| Crystal | Symmetry | System | Theory | Remark | Result | experiment |
|---|---|---|---|---|---|---|
| RbKO | P4/nmm, #129 | - | mBJ | - | calculated minimum direct band gap 3.761 eV | - |
| Sr2H2BrI | P4mm, #99 | - | r2SCAN | - | calculated minimum direct band gap 4.099 eV | - |
| ordered CdSe0.75Te0.25 | Cmmm, #65 | - | TASK | - | calculated bandgap energy 0.0 eV | - |
| SnTiSe4 | P-3m1, #164 | - | MS-PBEl | - | calculated bandgap energy 0.2 eV | - |
| BiSbSeTe2 | P2/m | - | HSE06+D3(BJ) | - | V/N 30 Å³/atom | - |
| ordered Mg0.5Cd0.25Hg0.25Te | Pm, #6 | - | PBEsol | - | V/N 33 Å³/atom | - |
| RuNaF6 | R-3, #148 | +1% (0001) biaxial strain | r2SCAN | - | largest single-site spin moment (m_max) 1.842 μB; E(ε) − E(0) 0.089 meV/atom; average in-plane stress (tensile positive) 0.150 GPa | - |
| Al2GaIn3As6 | Pmm2, #25 | - | PET-OMAD-S (machine-learned potential) | without LO-TO splitting | top zone-centre optical mode 337 cm^-1 | - |
| Pt | - | +1% (110) biaxial strain | PBEsol | - | V/N 15 Å³/atom | unstrained Pt (Fm-3m): volume = 15.09 Å³/atom (diffraction) |
| Ru2Si | P-62m, #189 | - | revTPSS | doubtful: it includes the strain energy of another functional's geometry | formation energy per atom -0.4 eV/atom | - |
| PbMnSr2Te4 | P2/m, #10 | - | optPBE-vdW | doubtful | electron effective mass 0.83 m0 | - |
| In2V2N | R-3m, #166 | - | r2SCAN | - | formation energy per atom -0.5 eV/atom | - |